We ran r2SCAN+rVV10 on barium oxide (Ba2O) (space group R-3m) and found that its formation energy from the elements is -1.75 eV per atom.

When ScRh3 (space group Pm-3m) is calculated with r2SCAN+rVV10, the formation energy from the elements is -0.64 eV per atom. Measurements on it find a formation enthalpy of -207 kJ/mol (give or take 0.015, by direct synthesis calorimetry).